Simulation summary

Calculations on tetragonal AlMn5Ti4 (P4/m) with r2SCAN yield a volume of 15 Å³/atom.

With r2SCAN+rVV10, we obtain for Mg3O2Se (P4/mmm) a volume of 14 Å³/atom.

With r2SCAN, we obtain for orthorhombic CaO4Ru (Pbcn) a formation energy of -1.8 eV/atom.

With r2SCAN+U+rVV10, we obtain for CoOF (P21/m) a bulk modulus of 70 GPa.

Calculations on CuCoInO4 (P-1) with r2SCAN+U yield a volume of 12 Å³/atom.

With PBEsol, we obtain for the (001) surface plane of orthorhombic C4TaTc4Zr3 (Pma2) a surface energy of 1.9 J/m2.

Calculations on triclinic FeGePdS4Sn (P1) with r2SCAN+rVV10 yield a volume of 23 Å³/atom.

Calculations on tetragonal CuY (I4_1/amd) with r2SCAN yield a bulk modulus of 71 GPa. Experimentally, CuY (Pm-3m) has a bulk modulus of 70.1 GPa (single crystal, from measured single-crystal elastic constants).

Calculations on triclinic C2CrMgO6 (P-1) with r2SCAN+U+rVV10 yield a calculated least direct gap of 1.97 eV.

With HSE06, we obtain for NaBaAsO4 (P3m1) a calculated least direct gap of 5.62 eV, a calculated band gap with spin-orbit coupling of 5.62 eV, a density of 4.61 g/cm³ and an energy above competing phases of 22 meV/atom.

Calculations on monoclinic Au2RuTe3 (Cm) with r2SCAN+rVV10 yield a density of 10.73 g/cm³ and a states at Fermi level of 0.20 per eV per atom.

Calculations on the (320) surface of HgZnS2 (Pna21) with r2SCAN+rVV10 yield a surface energy of 0.5 J/m2.

Calculations on the (10-10) surface plane of hexagonal Co3GeMgMn (P6_3mc) with r2SCAN+rVV10 yield a surface energy of 2.0 J/m2.

Calculations on the (331) surface of Co2TiIn (Fm-3m) with r2SCAN yield a work function of 4.1 eV.

Calculations on triclinic Br5GdLuRuY2 (P1) with r2SCAN+U yield a volume of 30 Å³/atom.

Calculations on CuOsO3 (C2/m) with r2SCAN+U yield a bulk modulus of 86 GPa.